Computed values

crystal; symmetry; system; functional; remark; result; experiment
Mn15Si26; I-42d; -; PBE0; -; spin moment of Mn 2.92 μB; -
hexagonal MnPtGa; -; -; HSE; -; spin moment of Mn 4.31 μB; -
BiMn2O5; Pbam, No. 55; -; PBE+U; -; spin moment of Mn 3.40 μB; -
K2Mn(SO4)2·2H2O; P-1, No. 2; -; r2SCAN+D3; D3 may have made this false; spin moment of Mn 4.25 μB; -
cubic perovskite KMnF3; Pm-3m; -; r²SCAN; -; spin moment of Mn 4.19 μB; ordered moment = 5 μB (perovskite, for Mn)
platinum manganese (MnPt); P4/mmm, No. 123; -; r²SCAN; -; spin moment of Mn 4.10 μB; ordered moment = 4.3 μB (tetragonal, for Mn, 290 K)
manganese germanium diphosphide chalcopyrite; -; using the r²SCAN-relaxed structure; r2SCAN with its own U and V; -; spin moment of Mn 4.31 μB; -
La4Cu6MnS10; P-1, No. 2; -; BLYP; -; spin moment of Mn 4.21 μB; -
Mn5Si3O12; Ia-3d, No. 230; -; vdW-DF-cx; -; spin moment of Mn 4.25 μB; -
manganese phosphorus triselenide (MnPSe3); R-3, No. 148; -; B3LYP; it relaxed far from the starting structure; spin moment of Mn 4.50 μB; ordered moment = 4.67 μB (for Mn, give or take 0.15, at 15 K, by neutron total scattering, on a powder)
sursassite (Mn2Al3Si3O11(OH)3); -; -; rev-vdW-DF2; -; spin moment of Mn 4.15 μB; -
half-Heusler MnNiSb; F-43m; -; optB88-vdW; -; "spin moment of Mn 3.61 μB; spin moment of Ni 0.28 μB"; ordered moment = 3.85 μB (half-Heusler, for Mn, spin moment only, XMCD sum rules), ordered moment = 0.19 μB (for Ni, at 15 K, by polarised neutron scattering)